Computed values

1. B1 ScN: DFT (PBE) B0 199 GPa; vs experiment: bulk modulus = 221 GPa (powder, synchrotron XRD in a diamond anvil cell to 53.9 GPa)
2. cubic RuGe in Pm-3m, on the lattice of RuSi: DFT (PBE) B0 336 GPa
3. tetragonal NaLaAsI in P4/mmm: DFT (r2SCAN) B0 43 GPa
4. tetragonal WNiCuAl in P4mm: PET-OMat-S (machine-learned potential) B0 184 GPa
5. L12 ScPd3 in Pm-3m: optB88-vdW B0 154 GPa
6. Cd3SSeTe in Cc: Stillinger-Weber (force field) B0 51 GPa
7. orthorhombic SnSi₃O₈ in Immm: DFT (r2SCAN) B0 272 GPa
8. tetragonal MnFePt₃Ni₃ in P4mm: MACE-MPA-0 (machine-learned potential) B0 210 GPa
9. InN: DFT (PBEsol) B0 135 GPa; vs experiment: bulk modulus = 140 GPa (wurtzite, 300 K, adiabatic, derived from measured elastic constants)
10. orthorhombic Mg₇ZnSe₈ in Cmmm: DFT (r2SCAN) B0 68 GPa
11. Sc3YAlN5 in R3m: MACE-MPA-0 (machine-learned potential) B0 192 GPa
12. trigonal Te in P3121: DFT (PBE) B0 21 GPa; vs experiment: bulk modulus = 22 GPa (trigonal)
13. trigonal SiSSe in P3m1: optB88-vdW B0 43 GPa
14. cadmoselite (CdSe): PBE+SOC B0 45 GPa; vs experiment: bulk modulus = 55 GPa
15. monoclinic ScLuAl₂S₆ in P2₁/c: SevenNet-0 (machine-learned potential) B0 70 GPa
16. tetragonal Ba₂ScTaO₆ in P4/mmm: PET-OMat-S (machine-learned potential) B0 142 GPa
17. orthorhombic Ru₄Rh₂CoCuAl₈ in Cmmm: SevenNet-l3i5 (machine-learned potential) B0 189 GPa
18. tetragonal ScAsO₄ in I-4: DFT (PBE) B0 13 GPa
19. SnSi11 in Cm: MACE-MPA-0 (machine-learned potential) B0 64 GPa
20. cubic SrPb₃ in Pm-3m: MACE-MPA-0 (machine-learned potential) B0 31 GPa
21. monoclinic Ta₅NbN₆ in Cm: PET-OMat-S (machine-learned potential) B0 307 GPa
22. cubic NbAs₂ in Pa-3: PET-MAD-S 1.6 (machine-learned potential) (remark: doubtful: the cell is unstable against strain in DFT) B0 113 GPa
23. monoclinic SnGe₄Te₅ in Cm: MACE-MPA-0 (machine-learned potential) B0 29 GPa
24. trigonal LaGa₂N₃ in P-3m1: DFT (PBEsol) B0 162 GPa
25. orthorhombic FeCoPdNi in Pmmm: EAM (force field) B0 155 GPa
26. rhombohedral LuPb₂TaO₆ in R3: MACE-MPA-0 (machine-learned potential) B0 111 GPa
27. LiPd7 in Fm-3m: DFT (PBEsol) B0 177 GPa
28. rhombohedral In₂GaAlO₆ in R3: MACE-MPA-0+D3(BJ) (machine-learned potential) B0 174 GPa
29. trigonal GaAlBN₃ in P3m1: PET-OMAD-S (machine-learned potential) B0 221 GPa
30. hexagonal CoCu in P-6m2: MEAM (force field) B0 197 GPa
31. trigonal Zn₂SSe in P3m1: DFT (LDA) B0 77 GPa
32. Fe6PtNi5 in P4/mmm: EAM (force field) B0 141 GPa